| crystal | symmetry | system | functional | result | measured |
|---|---|---|---|---|---|
| triclinic Ga$_3$Al$_3$AsP$_5$ | P1 | at 2 GPa | GGA-PBE | length of lattice vector a 5.500 Å; lattice parameter b 6.731 Å; lattice parameter c 7.775 Å; D$_{calc}$ 3.463 g/cc; average nearest-neighbour interatomic distance 2.370 Å; shortest Al nearest-neighbour distance 2.361 Å | - |
| orthorhombic WMoO$_6$ | Cmcm | -1.5% biaxial strain in the (001) plane | GGA-PBEsol | length of lattice vector a 7.398 Å; lattice parameter b 7.824 Å; lattice parameter c 7.510 Å; D$_{calc}$ 5.742 g/cc; longest center-to-vertex distance in the Mo coordination polyhedron 1.905 Å; perpendicular strain ε$_⊥$ along the (001) normal 0.559 % | - |
| cubic Ba$_4$Zr$_3$PbO$_{12}$ | Im$\bar{3}$m | - | DFT-LDA | length of lattice vector a 8.359 Å; D$_{calc}$ 6.950 g/cc; average nearest-neighbour interatomic distance 2.246 Å | - |
| hexagonal TaNb$_2$CN$_2$ | P$\bar{6}$m2 | - | GGA-PBEsol | length of lattice vector a 2.961 Å; lattice parameter c 8.559 Å; D$_{calc}$ 10.40 g/cc; average nearest-neighbour interatomic distance 2.210 Å; shortest N nearest-neighbour distance 2.202 Å; longest center-to-vertex distance in the N coordination polyhedron 2.259 Å | - |
| chalcostibite CuSbS$_2$ | Pnma | -0.8% biaxial strain in the (001) plane | GGA-PBE | length of lattice vector a 6.085 Å; lattice parameter b 3.803 Å; lattice parameter c 14.59 Å; D$_{calc}$ 4.908 g/cc; average nearest-neighbour interatomic distance 2.347 Å; shortest S nearest-neighbour distance 2.293 Å | CuSbS2 (Pnma): a = 6.018, b = 3.796, c = 14.495 Å (diffraction, on the paper's own axes); unstrained CuSbS2 (orthorhombic, Pnma): density 4.98 g/cm³ |
| hexagonal Sc$_2$InGaO$_6$ | P$\bar{6}$m2 | at 1.5 GPa | GGA-PBEsol | length of lattice vector a 3.394 Å; lattice parameter c 11.82 Å; D$_{calc}$ 5.215 g/cc; average nearest-neighbour interatomic distance 2.023 Å; shortest O nearest-neighbour distance 1.905 Å; longest center-to-vertex distance in the O coordination polyhedron 2.176 Å | - |
| monoclinic InGaAlN$_3$ | Cm | - | GGA-PBE | length of lattice vector a 12.21 Å; lattice parameter b 3.290 Å; lattice parameter c 7.835 Å; D$_{calc}$ 5.536 g/cc; average nearest-neighbour interatomic distance 1.964 Å; β angle of the conventional unit cell 104.8 deg | - |
| rhombohedral BiSb$_3$Te$_6$ | R3m | - | PBE+D3(BJ) | length of lattice vector a 4.302 Å; lattice parameter c 59.87 Å; D$_{calc}$ 6.956 g/cc; average nearest-neighbour interatomic distance 3.049 Å; shortest Bi nearest-neighbour distance 3.060 Å; longest center-to-vertex distance in the Bi coordination polyhedron 3.231 Å | - |
| orthorhombic Ag$_3$Al$_5$ | Amm2 | +0.75% uniaxial strain along [001] | GGA-PBEsol | length of lattice vector a 2.888 Å; lattice parameter b 7.961 Å; lattice parameter c 11.33 Å; D$_{calc}$ 5.847 g/cc; average nearest-neighbour interatomic distance 2.786 Å; shortest Al nearest-neighbour distance 2.771 Å | - |
| trigonal MgCo$_6$Si$_4$Ge$_2$ | P3m1 | - | GGA-PBEsol | length of lattice vector a 4.896 Å; lattice parameter c 7.465 Å; D$_{calc}$ 6.810 g/cc; average nearest-neighbour interatomic distance 2.350 Å; shortest Ge nearest-neighbour distance 2.366 Å; longest center-to-vertex distance in the Ge coordination polyhedron 2.558 Å | - |
| monoclinic Ti$_4$N$_4$SO | Cm | - | GGA-PBEsol | length of lattice vector a 5.882 Å; lattice parameter b 10.57 Å; lattice parameter c 5.341 Å; D$_{calc}$ 2.955 g/cc; average nearest-neighbour interatomic distance 1.907 Å; β angle of the conventional unit cell 91.21 deg | - |
| rhombohedral Li$_2$NbBiO$_6$ | R$\bar{3}$ | - | GGA-PBEsol | length of lattice vector a 5.211 Å; lattice parameter c 14.31 Å; D$_{calc}$ 6.095 g/cc; average nearest-neighbour interatomic distance 1.972 Å; shortest Bi nearest-neighbour distance 2.109 Å; longest center-to-vertex distance in the Bi coordination polyhedron 2.109 Å | - |
| rhombohedral PbNi$_3$Mn$_4$O$_{12}$ | R$\bar{3}$ | - | PBE+U | length of lattice vector a 10.52 Å; lattice parameter c 6.470 Å | - |
| trigonal TiSn$_2$SSe$_5$ | P3m1 | +3% uniaxial strain along [11-20] | r2SCAN+D3(BJ) | length of lattice vector a 3.725 Å; lattice parameter c 18.16 Å; D$_{calc}$ 5.325 g/cc; longest center-to-vertex distance in the Se coordination polyhedron 2.707 Å; average Poisson strain -0.783 % | - |
| Co3NiCu2 | Cm | -2% uniaxial strain along [010] | GGA-PBE | length of lattice vector a 13.13 Å; lattice parameter b 2.454 Å; lattice parameter c 4.390 Å; D$_{calc}$ 8.983 g/cc; average nearest-neighbour interatomic distance 2.430 Å; shortest Co nearest-neighbour distance 2.407 Å | - |
| orthorhombic Ba$_4$MnTaO$_8$ | Cmmm | - | PBE+U | length of lattice vector a 5.870 Å; lattice parameter b 13.20 Å; lattice parameter c 5.859 Å | - |
| monoclinic Co$_3$Ni$_5$Si$_8$ | Pm | - | GGA-PBE | length of lattice vector a 5.256 Å; lattice parameter b 3.158 Å; lattice parameter c 11.59 Å; D$_{calc}$ 5.997 g/cc; average nearest-neighbour interatomic distance 2.283 Å; β angle of the conventional unit cell 90.06 deg | - |
| hexagonal MnNiP | P$\bar{6}$2m | -0.8% biaxial strain in the (11-20) plane | GGA-PBEsol | length of lattice vector a 5.758 Å; lattice parameter c 3.377 Å; D$_{calc}$ 7.373 g/cc; average nearest-neighbour interatomic distance 2.228 Å; shortest Mn nearest-neighbour distance 2.304 Å; longest center-to-vertex distance in the Mn coordination polyhedron 2.646 Å | - |
| tetragonal CuSn$_3$O$_4$ | P4mm | -1.6% biaxial strain in the (001) plane | r2SCAN+D3(BJ) | length of lattice vector a 3.742 Å; lattice parameter c 9.163 Å; D$_{calc}$ 6.260 g/cc; average nearest-neighbour interatomic distance 2.097 Å; shortest Sn nearest-neighbour distance 2.197 Å; longest center-to-vertex distance in the Sn coordination polyhedron 2.214 Å | - |
| tetragonal AlCu | P4/mmm | - | GGA-PBEsol | length of lattice vector a 2.818 Å; lattice parameter c 3.282 Å; D$_{calc}$ 5.768 g/cc; average nearest-neighbour interatomic distance 2.581 Å; shortest Cu nearest-neighbour distance 2.581 Å; longest center-to-vertex distance in the Cu coordination polyhedron 2.818 Å | AlCu (η, C2/m): density 5.31 g/cm³ |
| tetragonal TaSiAs | P4/nmm | -0.5% biaxial strain in the (001) plane | GGA-PBEsol | length of lattice vector a 3.464 Å; lattice parameter c 7.879 Å; D$_{calc}$ 9.974 g/cc; average nearest-neighbour interatomic distance 2.590 Å; shortest Ta nearest-neighbour distance 2.650 Å; longest center-to-vertex distance in the Ta coordination polyhedron 2.800 Å | unstrained TaSiAs (P4/nmm): a = 3.499, c = 7.857 Å (diffraction) |
| cubic Zn$_3$Sb$_2$P$_4$ | P$\bar{4}$3m | - | r²SCAN | length of lattice vector a 5.969 Å; D$_{calc}$ 4.401 g/cc; average nearest-neighbour interatomic distance 2.561 Å | - |
| orthorhombic Ba$_2$LaTaO$_6$ | Pmm2 | at 2 GPa | r²SCAN | length of lattice vector a 4.076 Å; lattice parameter b 7.979 Å; lattice parameter c 5.395 Å; D$_{calc}$ 6.536 g/cc; average nearest-neighbour interatomic distance 2.136 Å | - |
| monoclinic Zn$_2$As$_2$O$_7$ | C2/m | +2% uniaxial strain along [010] | r²SCAN | length of lattice vector a 6.605 Å; lattice parameter b 8.651 Å; lattice parameter c 4.769 Å; D$_{calc}$ 4.937 g/cc; average nearest-neighbour interatomic distance 1.754 Å; shortest O nearest-neighbour distance 1.686 Å | - |